Calculated properties

trigonal InAl2P3 in #156 by HSEsol → calculated energy gap 1.92 eV
δ-GaSe in P63mc, sheet, 2 layers by HSE06 → calculated energy gap 2.34 eV [expt.: GaSe (P63mc): band gap 3.0 eV (film, 2 layers, 77 K, scanning tunnelling spectroscopy)]
hexagonal Hf3Rh3Si2Ge in #174 by r²SCAN → calculated energy gap 0.00 eV
Cd2SeTe in P3m1, (11-20) surface, 4.4 Å film by PBEsol → calculated energy gap 2.22 eV
hexagonal BiPd (10-10) in #194, thickness t = 7.4 Å by PBEsol → calculated energy gap 0.00 eV [expt.: bulk BiPd (orthorhombic, Cmc21): band gap 0 eV (a metal, no gap)]
Ti2Mo3 in C2/m, (100) surface, 19.0 Å film by PBE → calculated energy gap 0.00 eV
ReCoB, (100) film, about 8 Å thick, with Pd for the outermost Co by PBEsol → calculated energy gap 0.00 eV
trigonal dimagnesium plumbide (10-10) in #164, thickness t = 5.9 Å by r²SCAN → calculated energy gap 0.00 eV
rhombohedral InGaSSe in #160, ultrathin sheet, 3-layer by MS2 → calculated energy gap 1.28 eV
β-indium(II) selenide in #194, ultrathin sheet, 2-layer by rVV10 → calculated energy gap 0.76 eV [expt.: bulk InSe (P63/mmc): band gap 1.28 eV]
TaAl, (110) slab, roughly 12 Å in thickness, a {100} face of the cubic parent, outermost aluminum substituted with indium by PBE → calculated energy gap 0.00 eV
hexagonal InGaS2 in #186, ultrathin sheet, 2-layer by rVV10 → calculated energy gap 1.12 eV
GeSiO4 in C2221 by vdW-DF2 → calculated energy gap 3.88 eV
monoclinic palladium diarsenide in #15 by HSE06 → calculated energy gap 0.81 eV
rhombohedral NaLiTaNbO6 in #146 by rSCAN → calculated energy gap 3.64 eV
MoSTe, ultrathin sheet by r2SCAN+D3(BJ) → calculated energy gap 1.11 eV
LiAlSi2O6 in C2/c by HSE06@PBE → calculated energy gap 7.44 eV
siderite (iron(II) carbonate) by PBEsol → calculated energy gap 0.00 eV
BiSb5Te9 in Cm, sheet, 2 layers by HSEsol → calculated energy gap 0.72 eV
orthorhombic Si2P2O (010) in #36, thickness t = 12.7 Å by PBE0@PBE → calculated energy gap 2.47 eV
AlBr3 in C2/m by HSE06@PBE → calculated energy gap 4.75 eV
cubic mercury(II) telluride (110) in #216, thickness t = 9.2 Å by PBE → calculated energy gap 0.75 eV [expt.: bulk HgTe (F-43m): band gap 0 eV (a semimetal, at an unstated temperature)]
germanium (001), hydrogen-terminated film, 5.7 Å thick by PBEsol → calculated energy gap 1.83 eV
TaNb2N3, (10-10) slab, film thickness ca. 7 Å, Miller–Bravais indices {11-20} in the hexagonal parent, As substitution at the outermost N positions by HSEsol → calculated energy gap 0.00 eV